Simulation summary

Au7 Cu3 (No. 5), (100) biaxial strain, ε = -3% by EAM (force field) => volume per atom 14.7 Å³/atom
beta-cobalt monoaluminide, (001) biaxial strain, ε = +2% by EAM (force field) => volume per atom 13.2 Å³/atom
Al1 Ga1 N2 (No. 156), +3.6% strain applied along the [1-100] axis by PBE+D3(BJ) => volume per atom 11.4 Å³/atom
Ga2Al5As7 (C2), C2 order with 43% unlike pairs by GGA-PBEsol => volume per atom 23.0 Å³/atom
titanium(IV) oxide (No. 137) by PET-MAD-S 1.6 (machine-learned potential) => volume per atom 9.9 Å³/atom; vs lab value: TiO2 (P42/mnm): volume 10.41 Å³/atom (diffraction)
VSi5C6 (P-4m2), +2.25% uniaxial strain along [001] by GFN1-xTB (tight binding) => volume per atom 11.3 Å³/atom
Pd3Zn3Al2 (Pmm2), at 9 GPa by PET-OMat-S (machine-learned potential) => volume per atom 13.9 Å³/atom
Au1 Pd4 Zn2 Zr1 (No. 166) by SevenNet-l3i5 (machine-learned potential) => volume per atom 16.3 Å³/atom
H2CdO2 (P-3m1), -0.5% biaxial strain in the (0001) plane by LDA => volume per atom 9.3 Å³/atom; vs lab value: unstrained H2CdO2 (Cm): volume 9.85 Å³/atom (diffraction)
Mo3 O12 W1 (No. 6) by rVV10 => volume per atom 12.9 Å³/atom
C3 Si2 Ti1 (No. 119) by LDA => volume per atom 11.0 Å³/atom
Al2 Cu1 (No. 123) by AM05 => volume per atom 15.9 Å³/atom; vs lab value: Al2 Cu1 (I4/mcm): volume 14.96 Å³/atom (diffraction)
Mg3 O8 Zn5 (No. 44), (010) biaxial strain, ε = -0.75% by rigid-ion Morse (force field) => volume per atom 12.2 Å³/atom
Nb2 Ru5 Ti3 (No. 10) by MACE-MPA-0 (machine-learned potential) => volume per atom 15.2 Å³/atom
Ag1 In5 S8 (No. 216) by PET-MAD-S 1.6 (machine-learned potential) => volume per atom 23.0 Å³/atom
Al2 Bi1 La1 O6 (No. 132) by GGA-PBEsol => volume per atom 10.7 Å³/atom
cubic CsSnI3 (Pm-3m) by MACE-MPA-0 (machine-learned potential) => volume per atom 49.7 Å³/atom; vs lab value: CsSnI3 (Pnma): volume 43.59 Å³/atom (300 K, diffraction)
HfZrCl8 (P2), +1% biaxial strain in the (001) plane by optB88-vdW => volume per atom 27.0 Å³/atom
Ge1 O6 Sn1 Zn2 (No. 146), (10-10) biaxial strain, ε = -0.8% by GGA-PBEsol => volume per atom 10.3 Å³/atom
Ge6 Nb1 Zr2 (No. 21) by GGA-PBE => volume per atom 17.6 Å³/atom
Ca1 O6 Pb1 Ti1 Zr1 (No. 6), (010) biaxial strain, ε = +2% by MACE-MPA-0+D3(BJ) (machine-learned potential) => volume per atom 14.2 Å³/atom
BaTi2SnO6 (P4/mmm) by MACE-MPA-0+D3(BJ) (machine-learned potential) => volume per atom 12.5 Å³/atom
Ge1 O6 Si2 (No. 5), +2% strain applied along the [100] axis by GGA-PBE => volume per atom 13.8 Å³/atom
Se2 Ta1 Te2 W1 (No. 156), (0001) biaxial strain, ε = +0.75% by PBE+D3(BJ) => volume per atom 22.7 Å³/atom
Al4Te2SeS (P3m1), at 2 GPa by PBE+D3(BJ) => volume per atom 25.1 Å³/atom
NaNiMnO4 (Imma) by PBE+U => volume per atom 11.3 Å³/atom
Bi2 Pb1 Te4 (No. 119) by PET-OMat-S (machine-learned potential) => volume per atom 37.2 Å³/atom
AgAuCuSn (P3m1) by PET-MAD-S 1.6 (machine-learned potential) => volume per atom 18.1 Å³/atom
platinum by GGA-PBEsol => volume per atom 15.0 Å³/atom; vs lab value: volume 15.08 Å³/atom (diffraction)
Ge1 Si3 (No. 31), (001) biaxial strain, ε = -0.75% by GFN1-xTB (tight binding) => volume per atom 22.4 Å³/atom
Ge1 O8 Si3 (No. 5), (001) biaxial strain, ε = +1% by SevenNet-l3i5 (machine-learned potential) => volume per atom 15.7 Å³/atom
antimony dioxide (No. 136) by MACE-MPA-0 (machine-learned potential) => volume per atom 13.9 Å³/atom; vs lab value: SbO2 (Pna21): volume 12.83 Å³/atom (diffraction)